{"compound": "Fe5B2", "space_group": "Cmmm", "system": "(100) facet, slab thickness = 7.2 Å", "method": "SOGGA", "remark": "doubtful: it includes the strain energy of another functional's geometry", "γ_surf [J m⁻²]": 3.38}
{"compound": "V5Cr4", "space_group": "I4/mmm", "system": "(110) facet, slab thickness = 18.4 Å", "method": "HSE06", "computed VBM–CBM gap [eV]": 0.00}
{"compound": "SrZrPI", "space_group": "R3m", "method": "HSE06", "computed VBM–CBM gap [eV]": 0.00}
{"compound": "Au7CuSn8", "space_group": "P-3m1", "system": "neutral gold vacancy (site 2 of 4), supercell size: 48 atoms", "method": "r2SCAN", "density of states N(E) averaged over approximately EF ± 0.4 eV [states/eV per atom]": 0.344}
{"compound": "Pd5Ni", "space_group": "P4/mmm", "system": "(110) surface, 7.7 Å film", "method": "LDA", "electron work function [eV]": 5.32}
{"compound": "LaYO2Te", "space_group": "I4mm", "method": "PBEsol", "directionally averaged hole effective mass (harmonic mean) [m₀]": 0.457, "G_VRH [GPa]": 35.99, "aggregate Young's modulus Y (VRH) [GPa]": 93.80, "second-order elastic constant C11 [GPa]": 172.3, "second-order elastic constant C12 [GPa]": 43.56}
{"compound": "Al3B4N6As", "space_group": "R3m", "method": "PBEsol", "density of states N(E) averaged over approximately EF ± 0.4 eV [states/eV per atom]": 0.062}
{"compound": "Hf3Si", "space_group": "Pm-3m", "system": "(111) facet, slab thickness = 7.3 Å", "method": "r2SCAN+SOC", "remark": "doubtful: it includes the strain energy of another functional's geometry", "γ_surf [J m⁻²]": 1.77}
{"compound": "Sr4SbBr5", "space_group": "C2/m", "system": "(010) surface, 9.2 Å film", "method": "HSE06", "E_vac − E_CBM [eV]": 2.45}
{"compound": "Cr4Fe", "space_group": "C2/m", "system": "(010) surface, 8.0 Å film", "method": "MACE-MPA-0 (machine-learned potential)", "γ_surf [J m⁻²]": 2.75}
{"compound": "Ag3HfF7", "space_group": "Cm", "method": "SevenNet-l3i5 (machine-learned potential)", "G_VRH [GPa]": 6.48, "aggregate Young's modulus Y (VRH) [GPa]": 17.93, "ν (Hill average)": 0.383}
{"compound": "Ni8SnAs2", "space_group": "P-1", "method": "MS-PBEl", "remark": "doubtful: it includes the strain energy of another functional's geometry", "formation energy from the elements [eV per atom]": -0.21}
{"compound": "Cd8S3Se3Te2", "space_group": "Pm", "method": "DD-PBE0", "computed width of the largest electronic gap close to EF [eV]": 1.310, "computed energy gap between occupied and unoccupied states [eV]": 1.310}
{"compound": "Zn2ZrTi2SnO10", "space_group": "Cm", "method": "HSE06", "computed VBM–CBM gap [eV]": 4.42}
{"compound": "MgAg2TiS4", "space_group": "I-4", "system": "(100) facet, slab thickness = 5.6 Å", "method": "PBEsol", "E_vac − E_CBM [eV]": 4.27}
{"compound": "Ba2Cu4Zn5", "space_group": "C2/m", "system": "(001) surface, 18.7 Å film", "method": "r2SCAN", "γ_surf [J m⁻²]": 0.77}
{"compound": "YAuCuSi2", "space_group": "I-4m2", "system": "(100) facet, slab thickness = 12.1 Å", "method": "HSEsol", "remark": "doubtful: it includes the strain energy of another functional's geometry", "γ_surf [J m⁻²]": 1.67}
{"compound": "ordered Cd0.5Hg0.5Te", "space_group": "P21/c", "system": "nanosheet, 3 layers thick", "method": "HSE06+D3(BJ)", "E_vac − E_CBM [eV]": 4.28}
{"compound": "InGaNAs", "space_group": "P3m1", "method": "r2SCAN", "lattice parameter along the a axis [Å]": 3.766, "lattice constant c [Å]": 6.181, "density ρ [g/cm3]": 5.980, "average nearest-neighbour interatomic distance [Å]": 2.137, "min. internuclear distance [Å]": 1.954}
{"compound": "Sr2Zn3O5", "space_group": "Immm", "method": "vdW-DF3-opt1", "directionally averaged hole effective mass (harmonic mean) [m₀]": 1.247}
{"compound": "Rh3Sn", "space_group": "Pm-3m", "system": "(111) facet, slab thickness = 11.3 Å", "method": "PBEsol", "electron work function [eV]": 4.78}
{"compound": "A15 trimolybdenum silicide", "system": "silicon-site indium, on 1 of 8 sublattice sites", "method": "r2SCAN+D3(BJ)-ATM", "substitution energy [eV]": 2.07}
{"compound": "ordered Ga0.25Al0.75N", "space_group": "P21", "system": "aluminum-site magnesium (site 2 of 3), on 1 of 12 sublattice sites", "observed": "Ga0.25Al0.75N (alloy, wurtzite, P63mc): band gap = 5.25 eV (film, 300 K, deep-UV photoluminescence)", "method": "r2SCAN+rVV10", "computed width of the largest electronic gap close to EF [eV]": 4.034, "computed energy gap between occupied and unoccupied states [eV]": 0.000}
{"compound": "NbMn4P2", "space_group": "P42/mnm", "system": "(001) facet, slab thickness = 5.4 Å", "method": "PET-OMat-S (machine-learned potential)", "γ_surf [J m⁻²]": 2.40}